According to HSE06+D3, RbNaTe in Pnma has a calculated smallest direct gap of 3.09 eV, a crystal density of 3.95 g/cm3 and a decomposition energy (negative if stable) of -52 meV per atom.

According to HSE06, LiBH4 in F-43m has a calculated smallest direct gap of 7.85 eV.

According to HSE06, KInSnTe4 in I222 has a calculated smallest direct gap of 1.22 eV.

According to HSE06, SbAsO4 in Pnma has a calculated smallest direct gap of 4.76 eV and a crystal density of 3.94 g/cm3.

At the HSE06 level, Li3NbO4 in C2/m shows a calculated smallest direct gap of 6.00 eV.

At the HSE06 level, MgCdIn4Se8 in F-43m shows a calculated smallest direct gap of 1.44 eV.

According to HSE06, Ge2S3 in Cmcm has a calculated smallest direct gap of 2.56 eV.

At the HSE06 level, Ba2GeTe4 in P21/m shows a calculated smallest direct gap of 1.26 eV.

According to HSE06, BeCN2 in Cm has a calculated smallest direct gap of 4.19 eV and a crystal density of 1.87 g/cm3.

At the HSE06 level, Hg4SbCl5 in P1 shows a calculated smallest direct gap of 1.72 eV.

According to HSE06, Ba4O3(O2) in I4mm has a calculated smallest direct gap of 3.42 eV.

At the HSE06 level, CsPbI3 in Cmcm shows a calculated smallest direct gap of 3.08 eV.

According to HSE06, orthorhombic BaGe2 has a calculated smallest direct gap of 1.06 eV. Experiment gives it a band gap of 1.0 eV (orthorhombic).

At the HSE06 level, PbCdF4 in R-3m shows a calculated smallest direct gap of 5.55 eV.

At the HSE06 level, MgSbO(BO3) in Pnma shows a calculated smallest direct gap of 4.76 eV and a calculated E_gap with SO coupling of 4.63 eV.

According to rev-vdW-DF2, CaSi2H4I2 in Fmm2 has a calculated smallest direct gap of 2.78 eV.

At the r2SCAN level, LiAlO2 in P4/nmm shows a calculated smallest direct gap of 4.88 eV.

According to HSE06, CuSi2AsP2 in Cc has a calculated smallest direct gap of 1.16 eV.

At the HSE06 level, tungstenite (WS2) in P63/mmc shows a calculated smallest direct gap of 2.29 eV. Experiment gives it a smallest direct gap of 1.97 eV (roughly, as the A exciton's energy, at an unstated temperature, by spectroscopic ellipsometry, on exfoliated multilayer flakes).

According to HSE06, KNbO3 in R-3 has a calculated smallest direct gap of 5.43 eV and a crystal density of 3.31 g/cm3. When KNbO3 (Amm2) is measured, the density is 4.59 g/cm³ (298 K).

According to HSE06+D3, NaMgSb in Pnma has a calculated smallest direct gap of 1.92 eV, a crystal density of 3.84 g/cm3 and a decomposition energy (negative if stable) of -121 meV per atom.

At the r2SCAN level, TlBiO2 in Pmm2 shows a calculated smallest direct gap of 1.31 eV.

According to r2SCAN, Sn2GeS4 in Cc has a calculated smallest direct gap of 1.39 eV.

According to HSE06, Tl3SeI in Cmcm has a calculated smallest direct gap of 0.97 eV.